N2 Ru1 Zr4 in Cmcm, S atom occupying a N lattice site (SN), substitution level 1/8 / r2SCAN+SOC / density of states N(E) averaged over approximately E_F ± 0.4 eV 0.459 states/eV per atom
ordered EuSe₁.₅S₀.₅ in Imm2 / SOGGA / density of states N(E) averaged over approximately E_F ± 0.4 eV 1.651 states/eV per atom / spin polarization near the Fermi level 87.52 % / maximum site-projected spin moment 6.277 μ_B
Co2 Ga1 Ge2 in P-3m1, neutral Ga self-interstitial (Gaᵢ), 30-atom supercell / r2SCAN meta-GGA / density of states N(E) averaged over approximately E_F ± 0.4 eV 0.351 states/eV per atom
Ni1 Pd3 Si4 in Pm / r2SCAN+rVV10 / density of states N(E) averaged over approximately E_F ± 0.4 eV 0.281 states/eV per atom
Ag1 Au4 Cu2 Sn5 in P3m1 / optPBE-vdW / density of states N(E) averaged over approximately E_F ± 0.4 eV 0.389 states/eV per atom
Ba2 Pt1 Zn2 in C2/m / HSE03 / density of states N(E) averaged over approximately E_F ± 0.4 eV 0.587 states/eV per atom
La2 Mn1 Pt4 Si3 in P-4m2, Fe atom occupying a Mn lattice site (FeMn), substitution level 1/4 / r2SCAN meta-GGA (remark: not the ground state) / density of states N(E) averaged over approximately E_F ± 0.4 eV 0.543 states/eV per atom / spin polarization near the Fermi level -9.50 % / total spin moment m_s of the cell 15.75 μ_B / maximum site-projected spin moment 4.038 μ_B
Co4 Sc3 Ta1 in P4/mmm, neutral Sc-on-Ta antisite defect (ScTa), 32-atom supercell / r2SCAN meta-GGA / density of states N(E) averaged over approximately E_F ± 0.4 eV 0.395 states/eV per atom / spin polarization near the Fermi level 39.53 % / total spin moment m_s of the cell 7.582 μ_B / maximum site-projected spin moment 1.188 μ_B
Ir2 Ti3 Zn3 in P-62m / HSE06 hybrid DFT / density of states N(E) averaged over approximately E_F ± 0.4 eV 0.482 states/eV per atom
Nb6 W1 Zn1 in I4/mmm, neutral W vacancy (VW), 32-atom supercell / MS-PBEl / density of states N(E) averaged over approximately E_F ± 0.4 eV 1.022 states/eV per atom
Mo2 Ni1 Ru3 in Cm / r2SCAN meta-GGA / density of states N(E) averaged over approximately E_F ± 0.4 eV 0.973 states/eV per atom
Rh2 Ru1 Sn3 U3 in P-6 / r2SCAN meta-GGA / density of states N(E) averaged over approximately E_F ± 0.4 eV 0.941 states/eV per atom / spin polarization near the Fermi level 55.36 % / maximum site-projected spin moment 2.130 μ_B
HfMoSb in I4/mmm, Re substituting for Mo, 25% Re / r2SCAN meta-GGA / density of states N(E) averaged over approximately E_F ± 0.4 eV 0.426 states/eV per atom
Al4 Au3 Pd1 Y2 in P-4m2 / r2SCAN+rVV10 / density of states N(E) averaged over approximately E_F ± 0.4 eV 0.441 states/eV per atom
Al7 Ni2 Ru5 in P4/mmm, Co atom occupying a Ru lattice site (CoRu) (next to 8 Al, 2 Ni and 4 Ru), Co doping level: 20% / r2SCAN+SOC / density of states N(E) averaged over approximately E_F ± 0.4 eV 0.524 states/eV per atom / total spin moment m_s of the cell 0.435 μ_B / maximum site-projected spin moment 0.673 μ_B / highest atom-resolved orbital moment m_L in absolute value 0.021 μ_B
HfNb4C3 in P63/mmc / mBEEF / density of states N(E) averaged over approximately E_F ± 0.4 eV 0.544 states/eV per atom
Co2 Fe1 Si1 in Fm-3m / OFR2 / density of states N(E) averaged over approximately E_F ± 0.4 eV 0.867 states/eV per atom / spin polarization near the Fermi level -63.28 % / maximum site-projected spin moment 2.906 μ_B [measured: ordered moment 2.6 μB (L2_1 full Heusler, for Fe, 300 K, XMCD at L2)]
VMo2TaS8 in Pmm2 / r2SCAN+rVV10 / density of states N(E) averaged over approximately E_F ± 0.4 eV 0.469 states/eV per atom
Nb4AuZnC2 in P-6m2 / rev-vdW-DF2 / density of states N(E) averaged over approximately E_F ± 0.4 eV 0.495 states/eV per atom
Ge1 La1 Ru2 Si1 in I4mm / HSE06 hybrid DFT / density of states N(E) averaged over approximately E_F ± 0.4 eV 0.350 states/eV per atom
RuCo2Ni2Al5 in Cm, Ag substituting for Co (14-fold site), 1 in 6 / DFT (PBEsol) / density of states N(E) averaged over approximately E_F ± 0.4 eV 0.484 states/eV per atom / spin polarization near the Fermi level -3.91 % / total spin moment m_s of the cell 3.129 μ_B / maximum site-projected spin moment 0.599 μ_B
Ru1 Si3 Th1 in I4mm, As atom occupying a Si lattice site (AsSi) (4-fold site), substitution level 1/15 / r2SCAN+D3(BJ)-ATM / density of states N(E) averaged over approximately E_F ± 0.4 eV 0.356 states/eV per atom
Pt2BiTe3 in P-3m1, neutral Te-on-Bi antisite, 36-atom cell / r2SCAN+SOC / density of states N(E) averaged over approximately E_F ± 0.4 eV 0.372 states/eV per atom
Al1 In1 Sc1 Y1 in F-43m, neutral Al-on-Y antisite defect (AlY), 32-atom supercell / r2SCAN meta-GGA / density of states N(E) averaged over approximately E_F ± 0.4 eV 0.546 states/eV per atom
Au3 Pd13 in Amm2, Li atom occupying a Pd lattice site (LiPd) (site 1 of 7), substitution level 1/26 / BEEF-vdW / density of states N(E) averaged over approximately E_F ± 0.4 eV 1.394 states/eV per atom
La6 P5 S1 in C2/m, Y atom occupying a La lattice site (YLa) (site 2 of 2), substitution level 1/18 / r2SCAN meta-GGA / density of states N(E) averaged over approximately E_F ± 0.4 eV 0.199 states/eV per atom
ScNi4Au in F-43m, Zn substituting for Ni, 6.25% Zn / DFT (PBEsol) / density of states N(E) averaged over approximately E_F ± 0.4 eV 1.013 states/eV per atom
MgCo in Fd-3m, neutral Co vacancy (site 2 of 2), 24-atom cell / r2SCAN+rVV10 / density of states N(E) averaged over approximately E_F ± 0.4 eV 0.637 states/eV per atom / spin polarization near the Fermi level -44.97 % / total spin moment m_s of the cell 17.77 μ_B / maximum site-projected spin moment 1.948 μ_B
As1 In7 N6 in P1 / r2SCAN+D4 / density of states N(E) averaged over approximately E_F ± 0.4 eV 0.053 states/eV per atom
Al1 Ni1 in I4₁/amd, Cu atom occupying a Ni lattice site (CuNi), substitution level 1/18 / r2SCAN meta-GGA / density of states N(E) averaged over approximately E_F ± 0.4 eV 0.245 states/eV per atom
La1 Os4 Y1 in F-43m, Sr atom occupying an Y lattice site (SrY), substitution level 1/4 / r2SCAN+D3(BJ)-ATM+SOC / density of states N(E) averaged over approximately E_F ± 0.4 eV 0.968 states/eV per atom
AuCu3-type UIn₃, Ga atom occupying an In lattice site (GaIn), substitution level 1/24 / DFT (PBEsol) / density of states N(E) averaged over approximately E_F ± 0.4 eV 1.471 states/eV per atom / total spin moment m_s of the cell 0.000 μ_B